Calculated properties

* TiSi2C3 in No. 119: PET-OMat-S (machine-learned potential) (remark: without LO-TO splitting) maximum zone-center phonon frequency (no LO-TO splitting) 792 cm⁻¹
* zinc blende copper(I) chloride in No. 216, biaxially strained by -1.5% in the (110) plane: DFT (PBEsol) (remark: without LO-TO splitting) maximum zone-center phonon frequency (no LO-TO splitting) 203 cm⁻¹; vs experiment: unstrained CuCl (F-43m): highest zone-centre phonon = 166 cm⁻¹ (4.2 K, inelastic neutron scattering)
* Ge3SSeTe in No. 156: DFT (PBEsol) (remark: without LO-TO splitting) maximum zone-center phonon frequency (no LO-TO splitting) 227 cm⁻¹
* CoWHfSi2 in No. 119: PET-OMat-S (machine-learned potential) (remark: without LO-TO splitting) maximum zone-center phonon frequency (no LO-TO splitting) 517 cm⁻¹
* cesium dichloroiodide in No. 166: MACE-MPA-0 (machine-learned potential) (remark: without LO-TO splitting) maximum zone-center phonon frequency (no LO-TO splitting) 258 cm⁻¹
* Al4Cu11Ag in No. 115: EAM (force field) (remark: doubtful: it relaxed to a cell whose proportions differ from the given one's by over 8%; without LO-TO splitting) maximum zone-center phonon frequency (no LO-TO splitting) 291 cm⁻¹
* SnZnCs2I6 in No. 83: PET-OMat-S (machine-learned potential) (remark: without LO-TO splitting) maximum zone-center phonon frequency (no LO-TO splitting) 113 cm⁻¹
* O3-lithium cobalt oxide: DFT (PBEsol) (remark: without LO-TO splitting) maximum zone-center phonon frequency (no LO-TO splitting) 587 cm⁻¹; vs experiment: highest zone-centre phonon = 595 cm⁻¹ (rhombohedral layered, Raman spectroscopy)
* ZnCo in No. 187: CHGNet 0.3.0 (machine-learned potential) (remark: without LO-TO splitting) maximum zone-center phonon frequency (no LO-TO splitting) 254 cm⁻¹
* pyrite-type nickel diarsenide in No. 205: DFT (PBE) (remark: without LO-TO splitting) maximum zone-center phonon frequency (no LO-TO splitting) 260 cm⁻¹
* NiAs-type BiRh in No. 194: DFT (r2SCAN) (remark: doubtful: differences from other cells or methods may come from unequal k-meshes, smearings or other settings; without LO-TO splitting) maximum zone-center phonon frequency (no LO-TO splitting) 199 cm⁻¹
* AlIn3Sb3As in No. 160: PET-MAD-S 1.6 (machine-learned potential) (remark: without LO-TO splitting) maximum zone-center phonon frequency (no LO-TO splitting) 304 cm⁻¹
* GeHf2N4 in No. 11: DFT (PBEsol) (remark: without LO-TO splitting) maximum zone-center phonon frequency (no LO-TO splitting) 886 cm⁻¹
* GaInNAs in No. 25: PET-OMat-S (machine-learned potential) (remark: without LO-TO splitting) maximum zone-center phonon frequency (no LO-TO splitting) 424 cm⁻¹
* Ru6MoW in No. 187: MACE-MPA-0 (machine-learned potential) (remark: without LO-TO splitting) maximum zone-center phonon frequency (no LO-TO splitting) 193 cm⁻¹
* CuZnO2 in P3m1: MACE-MPA-0 (machine-learned potential) (remark: without LO-TO splitting) maximum zone-center phonon frequency (no LO-TO splitting) 472 cm⁻¹